Computed values

With PBE+U, we obtain for BaFeBO4 in Cccm a lattice constant a of 9.279 Å, a b lattice parameter of 16.63 Å and a lattice constant c of 6.206 Å.

With DFT (LDA), we obtain for trigonal CaAl2Ge2 in #164 (-0.8% uniaxial strain along [0001]) a V/N of 20.4 A^3/atom. In the lab, unstrained CaAl2Ge2 (P-3m1) shows a volume of 21.68 Å³/atom (293 K, diffraction).